Calculated properties

rev-vdW-DF2 predicts that La2Ti2O7 [Cmc21] (-1.5% biaxial strain in the (001) plane) has an atomic volume of 12.6 Å^3/atom. As measured, unstrained La2Ti2O7 (P21) has a volume of 12.65 Å³/atom (diffraction).